InGa<sub>5</sub>NAs<sub>5</sub> [P3m1, #156] was studied in PBEsol, where its DOS within ~0.4 eV of E<sub>F</sub> equals 0.084 states/eV per atom. WMoTe<sub>4</sub> [P-6m2, #187] was studied in GW (G0W0@PBE), where its calculated band gap equals 1.05 eV. In the lab, WTe2 (Pmn21) shows a Young's modulus of 149.1 GPa (monolayer). Within rVV10, 2H-tungsten telluride [P6<sub>3</sub>/mmc, #194] is found to have a G<sub>Hill</sub> of 28.95 GPa, an aggregate Young's modulus Y (VRH) of 70.25 GPa, an elastic modulus C<sub>11</sub> of 121.5 GPa, an elastic modulus C<sub>12</sub> of 25.98 GPa and an elastic modulus C<sub>13</sub> of 14.20 GPa. TiPtNi<sub>2</sub>Si<sub>4</sub> [Pm, #6] (+0.8% (001) biaxial strain) was studied in PBEsol, where its DOS within ~0.2 eV of E<sub>F</sub> equals 0.350 states/eV per atom. Within MACE-MPA-0 (machine-learned potential), Lu2Sc2Si3 [P-6m2] (at 6 GPa) is found to have a V/N of 23.5 Å3/atom. Within PBE, GeSn<sub>3</sub>Si<sub>2</sub>N<sub>8</sub> [C2, #5] (remark: doubtful: it includes the strain energy of another functional's geometry) is found to have a formation energy of -0.06 eV atom⁻¹. ZrTa<sub>3</sub>Si<sub>4</sub> [Pm, #6] (+1.8% shear deformation between [001] and [010]) was studied in PBEsol, where its DOS within ~0.2 eV of E<sub>F</sub> equals 0.490 states/eV per atom, its energy relative to the unstrained structure equals 2.232 meV per atom and its shearing stress equals 2.562 GPa. In experiments on SnO2 (P42/mnm), the volume is 11.91 Å³/atom (diffraction). Within SevenNet-0 (machine-learned potential), SnO2 [Fddd] is found to have a V/N of 23.5 Å3/atom. Within PET-MAD-S 1.6+D3(BJ) (machine-learned potential), Mo<sub>2</sub>SSe<sub>2</sub>Te [P3m1, #156] is found to have a V/N of 21.0 Å3/atom. Cd<sub>6</sub>HgTe<sub>7</sub> [R3m, #160] (+3% axial strain along [0001] at fixed cross-section) was studied in PBE, where its energy relative to the unstrained structure equals 5.887 meV per atom and its uniaxial tensile stress (negative in compression) equals 1.712 GPa. Within PBEsol, TaNbBi2 [Imm2] (remark: without LO-TO splitting) is found to have a maximum zone-center phonon frequency (no LO-TO splitting) of 214 cm-1. Within PBE, Pb<sub>2</sub>SnHfO<sub>6</sub> [R3m, #160] is found to have an electron band mass of 0.35 mₑ. Within r2SCAN, ScCu<sub>2</sub>InO<sub>4</sub> [C2/m, #12] (+0.75% uniaxial deformation along [001]) is found to have a maximum distance from In to its first-shell neighbors of 2.205 angstrom and a ⟨ε<sub>⊥</sub>⟩ of -0.187 %. In experiments on ZnO (P63mc), the highest zone-centre phonon is 552 cm⁻¹ (the silent B1 mode, at 10 K, by inelastic neutron scattering, on a single crystal). B1 zinc(II) oxide (-2% (111) biaxial strain) was studied in PBE (remark: without LO-TO splitting), where its maximum zone-center phonon frequency (no LO-TO splitting) equals 242 cm-1. Within PET-OMat-S (machine-learned potential), Pt<sub>3</sub>Cd<sub>4</sub> [C2/m, #12] is found to have a formation energy of -0.21 eV atom⁻¹. In the lab, unstrained TiO2 (I41/amd) shows a volume of 11.17 Å³/atom (diffraction). Within GFN1-xTB (tight binding), anatase titania (+2.4% (001) biaxial strain) is found to have a V/N of 10.3 Å3/atom. In the lab, unstrained SrTiO3 (cubic, Pm-3m) shows a bulk modulus of 183 GPa (polycrystal, 293 K, isotropic average from single-crystal data). Within PBE, STO [Pm-3m, #221] (in the unit cell of SrHfO<sub>3</sub>) is found to have a bulk elastic modulus of 83 GPa. Within PBE+D3(BJ), a 2D slab of gallium(II) telluride (under an in-plane biaxial strain of +1.5%) is found to have an electron affinity (EA) of 3.85 eV. MoAg [Cmmm, #65] (-2.4% (100) biaxial strain, out-of-plane dimension fixed) was studied in PBE, where its DOS within ~0.2 eV of E<sub>F</sub> equals 0.657 states/eV per atom, its ⟨v<sub>F</sub>⟩ equals 5.897 10⁵ m/s, its energy relative to the unstrained structure equals 22.33 meV per atom and its mean in-plane stress (negative in compression) equals -9.232 GPa. Within PET-MAD-S 1.6 (machine-learned potential), CoIr<sub>2</sub>Si<sub>6</sub> [P-3m1, #164] (+1% uniaxial deformation along [1-100]) is found to have a V/N of 14.4 Å3/atom. Sn2GeSi [Pmm2] (-0.5% biaxial strain in the (001) plane) was studied in WC, where its DOS within ~0.2 eV of E<sub>F</sub> equals 0.059 states/eV per atom. Within MACE-MPA-0 (machine-learned potential), Ag2GaAlO4 [P-6m2] is found to have a V/N of 12.0 Å3/atom. When unstrained Ni3Fe (Pm-3m) is measured, the volume is 11.14 Å³/atom (diffraction). Within MACE-MPA-0 (machine-learned potential), Ni<sub>3</sub>Fe [C2/m, #12] (+0.5% (001) biaxial strain) is found to have a V/N of 11.2 Å3/atom. GeZnSSe [P-6m2] (on the lattice of SnZnSSe) was studied in HSEsol (remark: doubtful: the step to a band edge, which was taken from another method's bands, may not hold here), where its calculated band gap equals 0.60 eV. Experiment gives Ba2YNbO6 (Fm-3m) a band gap of 3.8 eV (powder, diffuse reflectance). BYNO [Fm-3m, #225] was studied in HSEsol, where its calculated band gap equals 4.34 eV. Within PBEsol, MnCoGeSi [P2<sub>1</sub>, #4] (+2% (001) biaxial strain, out-of-plane dimension fixed) (remark: doubtful) is found to have a minimum first-shell distance around Mn of 2.341 angstrom and a maximum distance from Mn to its first-shell neighbors of 2.906 angstrom. Measurements on HfSiSe (P4/nmm) find a volume of 18.27 Å³/atom (diffraction). Within PBE, HfSiSe [P4/nmm] is found to have a V/N of 18.2 Å3/atom. Within PBE+D3+SOC, Cd<sub>2</sub>SeTe [P3m1, #156] (+3% (0001) biaxial strain, out-of-plane dimension fixed) (remark: doubtful: the gap is so narrow that the bands may be crossed or inverted) is found to have a calculated E<sub>g</sub>^dir of 0.016 eV. Within r2SCAN, Mg<sub>2</sub>SnSiO<sub>6</sub> [R3, #146] is found to have a formation energy of -2.60 eV atom⁻¹. Within PBE, Ga<sub>2</sub>Al<sub>2</sub>N<sub>3</sub>P [Cm, #8] (+3.6% axial strain along [010] at fixed cross-section) is found to have a DOS within ~0.2 eV of E<sub>F</sub> of 0.012 states/eV per atom, an energy relative to the unstrained structure of 12.43 meV per atom and a uniaxial tensile stress (negative in compression) of 8.138 GPa. In experiments on unstrained GaSe (phase not stated), the density is 5.03 g/cm³ (298 K). In experiments on unstrained GaSe (γ, R3m), a = 3.755, c = 23.92 Å. gamma-gallium(II) selenide (+0.75% (0001) biaxial strain) was studied in PBE+D3(BJ), where its a equals 3.808 angstrom, its unit cell dimension c equals 23.68 angstrom, its density equals 4.982 g/cm³, its average nearest-neighbour interatomic distance equals 2.471 angstrom, its minimum first-shell distance around Se equals 2.490 angstrom and its maximum distance from Se to its first-shell neighbors equals 2.491 angstrom. InAlB2N4 [Pm] (+1% biaxial strain in the (010) plane) was studied in r2SCAN, where its electron band mass equals 0.35 mₑ.